Computed values

At the HSE06 hybrid DFT level, a neutral Sn-on-Te antisite in a sheet of SnPtTeSSe2 (36-atom cell) (remark: doubtful) shows an ionization energy of 5.43 eV.

According to DFT (PBE), the (112̄0) surface plane of Al1 As1 Bi1 In1 (R3m, #160) (11.2 Å film) has an ionization energy of 4.56 eV.

At the DFT-LDA level, the (001) surface of MgHf2O5 (Cmcm) (10.4 Å film) shows an ionization energy of 5.61 eV.

At the PBE0@PBE level, a freestanding sheet of S2 W1 (P6₃/mmc, #194) (3 layers) shows an ionization energy of 5.71 eV. Experiment gives S2 W1 (R3m) an ionisation energy of 5.74 eV (film, 1 layer).

At the PBE0@PBE level, the (101̄0) surface plane of wurtzite CdS (P6₃mc, #186) (14.5 Å film) shows an ionization energy of 6.99 eV. As measured, CdS (P63mc) has an ionisation energy of 7.21 eV.

According to DFT (PBEsol), the (110) surface plane of rutile-type SiO₂ (5.9 Å film) has an ionization energy of 8.14 eV. Experimentally, SiO2 (amorphous) has an ionisation energy of 9.4 eV.

At the DFT-LDA level, a freestanding sheet of monoclinic GeAs (C2/m, #12) (2 layers) shows an ionization energy of 5.07 eV.

At the PBEsol+D3(BJ) level, a freestanding sheet of Bi1 S3 Sb1 (P2₁/m, #11) (2 layers) shows an ionization energy of 5.86 eV.

At the WC level, the (100) surface plane of As2 Ga1 In2 N1 (Imm2, #44) (7.8 Å film) shows an ionization energy of 4.90 eV.

According to HSE06+D3(BJ), the (112̄0) surface plane of Al1 Bi1 Ga1 Sb1 (R3m, #160) (4.5 Å film) has an ionization energy of 5.10 eV.

According to rSCAN, the (100) surface plane of As1 Ba1 Cd1 F1 (P4/nmm, #129) (4.4 Å film) has an ionization energy of 3.79 eV.

According to HSE03, the (112̄0) surface plane of As2 Ga5 P1 Sb2 (R3m, #160) (4.1 Å film) has an ionization energy of 5.44 eV.

At the HSE06 hybrid DFT level, a freestanding sheet of Sb2 Se2 Te1 (R3m, #160) (1 layer) (remark: doubtful) shows an ionization energy of 5.73 eV.

At the PBE+D3 level, a freestanding sheet of Bi1 Sb1 Se1 Te2 (C2/m, #12) (1 layer) shows an ionization energy of 5.14 eV.

According to PBE0@PBE, the (0001) surface plane of beta-Si₃N₄ (P6₃/m, #176) (7.3 Å film) has an ionization energy of 7.06 eV.

According to PBE+D3(BJ), a freestanding sheet of Hf1 S1 Se1 (P2/m, #10) (2 layers) has an ionization energy of 5.72 eV.